{"compound": "trigonal aluminium selenide", "space_group": "#156", "system": "point defect V_Se^{×} (site 2 of 3), 45 atoms per supercell", "measured": "undoped Al2Se3 (α): band gap = 3.1 eV", "method": "r2SCAN+D3(BJ)-ATM", "calculated widest gap in the density of states around E_F [eV]": 1.142, "calculated energy separation between the highest filled and lowest empty states [eV]": 1.142}
{"compound": "tetragonal Hf3GeO8", "space_group": "#121", "system": "point defect In_Hf (8-fold site), 1 out of 12", "method": "r²SCAN", "calculated widest gap in the density of states around E_F [eV]": 4.846, "calculated energy separation between the highest filled and lowest empty states [eV]": 0.000}
{"compound": "monoclinic rubidium calcium thorium selenide Rb2CaThSe4", "space_group": "#10", "system": "point defect Th_i^{×}, 32 atoms per supercell", "method": "SCAN0", "remark": "doubtful: the moment doesn't fit the electron count, so bands are partly filled on this k-mesh", "calculated widest gap in the density of states around E_F [eV]": 2.338, "calculated energy separation between the highest filled and lowest empty states [eV]": 0.000, "M_tot per cell [μ_B]": 1, "largest on-site spin moment [μ_B]": 0.189}
{"compound": "HfSn4S3Se7", "space_group": "P3m1", "system": "neutral Se vacancy (site 7 of 7), 45-atom cell", "method": "PBE0", "calculated widest gap in the density of states around E_F [eV]": 1.567, "calculated energy separation between the highest filled and lowest empty states [eV]": 1.567}
{"compound": "1T-tin(IV) selenide", "space_group": "#164", "system": "point defect Zr_Sn, 1 out of 9", "measured": "undoped SnSe2 (P-3m1): band gap = 1.02 eV", "method": "HSE06+D3(BJ)", "calculated widest gap in the density of states around E_F [eV]": 1.183, "calculated energy separation between the highest filled and lowest empty states [eV]": 1.183}
{"compound": "tetragonal copper thallium aluminum selenide Cu2TlAlSe4", "space_group": "#121", "method": "PBEsol", "calculated widest gap in the density of states around E_F [eV]": 0.403, "calculated energy separation between the highest filled and lowest empty states [eV]": 0.000}
{"compound": "MgTe", "space_group": "R3m", "system": "Cl substituting for Te (site 3 of 3), 1 in 12", "measured": "undoped MgTe (F-43m): band gap = 3.67 eV (2 K)", "method": "PBEsol", "remark": "doubtful: the moment doesn't fit the electron count, so bands are partly filled on this k-mesh", "calculated widest gap in the density of states around E_F [eV]": 1.757, "calculated energy separation between the highest filled and lowest empty states [eV]": 0.000}
{"compound": "In5PAs2Sb2", "space_group": "Imm2", "method": "HSE12", "calculated widest gap in the density of states around E_F [eV]": 0.625, "calculated energy separation between the highest filled and lowest empty states [eV]": 0.625}
{"compound": "Cd3Zn4O7", "space_group": "R3m", "method": "HSEsol", "calculated widest gap in the density of states around E_F [eV]": 1.137, "calculated energy separation between the highest filled and lowest empty states [eV]": 1.137}
{"compound": "orthorhombic indium aluminum nitride InAl4N5", "space_group": "#44", "measured": "Al0.8In0.2N (alloy, P63mc): band gap = 4.44 eV (film, in the basal plane, 300 K, spectroscopic ellipsometry)", "method": "r2SCAN+D3(BJ)-ATM", "calculated widest gap in the density of states around E_F [eV]": 2.663, "calculated energy separation between the highest filled and lowest empty states [eV]": 2.663}
{"compound": "K2MgCl2I2", "space_group": "I4/mmm", "system": "neutral H interstitial, 35-atom cell", "method": "HSE06", "calculated widest gap in the density of states around E_F [eV]": 3.362, "calculated energy separation between the highest filled and lowest empty states [eV]": 3.362, "M_tot per cell [μ_B]": 1}
{"compound": "stannite-type copper zinc tin sulfide", "system": "point defect Na_Zn, 1 out of 4", "method": "HSE06", "calculated widest gap in the density of states around E_F [eV]": 1.256, "calculated energy separation between the highest filled and lowest empty states [eV]": 0.000}
{"compound": "SrAl2Te4", "space_group": "Cccm", "system": "Si substituting for Al, 1 in 8", "method": "r²SCAN", "calculated widest gap in the density of states around E_F [eV]": 1.208, "calculated energy separation between the highest filled and lowest empty states [eV]": 0.000}
{"compound": "CaGaAlS4", "space_group": "C2/c", "system": "Zn substituting for Ga, 1 in 6", "method": "SCAN0", "calculated widest gap in the density of states around E_F [eV]": 2.598, "M_tot per cell [μ_B]": 1, "largest on-site spin moment [μ_B]": 0.174}
{"compound": "SnGe2SiSe8", "space_group": "P-4", "method": "PBEsol", "calculated widest gap in the density of states around E_F [eV]": 1.419, "calculated energy separation between the highest filled and lowest empty states [eV]": 1.419}
{"compound": "monoclinic NaMgSO4F", "space_group": "#15", "system": "point defect V_O^{×} (site 1 of 2), 32 atoms per supercell", "method": "r²SCAN", "calculated widest gap in the density of states around E_F [eV]": 5.701, "calculated energy separation between the highest filled and lowest empty states [eV]": 5.701}